DFT results

- Sn4S5 [I4/m], +1.2% biaxial strain in the (110) plane: PET-OMAD-S (machine-learned potential) lowest optical phonon at the zone centre (negative if imaginary) 58.18 cm⁻¹
- Sr2SnO4 [Pbam]: r2SCAN mean electronic relative permittivity 3.684, long-wavelength refractive index (mean over directions) 1.919
- Sr2PtO4 [Cmmm], on the lattice of Ca2PtO4: TASK calculated smallest direct gap 1.481 eV
- Y2Sc2CSn2 [I4/mmm]: PBEsol (remark: without LO-TO splitting) highest zone-center phonon frequency 502 cm-1
- MgCdZn4Se2Te4 [C222]: LDA volume 27.2 Å³/atom
- CaBiS2Br [C2/m]: r2SCAN volume 27.6 Å³/atom
- Ba6Se3TeS2 [C2/m]: MACE-MPA-0 (machine-learned potential) bulk modulus 39 GPa
- Ge2NiCl6 [P-3]: rVV10 net magnetic moment 0.22 μB/atom
- Cs4AgAuPAs [Cm]: PBEsol volume 34.0 Å³/atom
- RbAlMo2O8 [P-3m1]: r2SCAN lowest optical phonon at the zone centre (negative if imaginary) -30.99 cm⁻¹, mean electronic relative permittivity 2.871, long-wavelength refractive index (mean over directions) 1.694, birefringence (extraordinary less ordinary index) -0.037
- LaYCu2S4 [P-3m1]: r2SCANh calculated band gap 2.87 eV
- Na2S3 [Fdd2]: PBEsol mean electronic relative permittivity 3.860, long-wavelength refractive index (mean over directions) 1.965
- Pb2CuO2F2 [I4/mmm]: LDA density of states within about 0.2 eV of the Fermi level 0.136 states/eV per atom
- Ir2ZnSi [P4/mmm]: PBEsol (remark: doubtful) mean Fermi velocity 5.993 10⁵ m/s, resistivity times mean free path, ρλ (along c) 8.336 10⁻¹⁶ Ω m²
- CdV2O6 [Amm2]: SOGGA volume 17.1 Å³/atom; vs experimental value: CdV2O6 (C2/m): volume = 12.01 Å³/atom (diffraction)
- BaCdCu2O4 [Cmmm]: r2SCAN+rVV10 calculated band gap 0.00 eV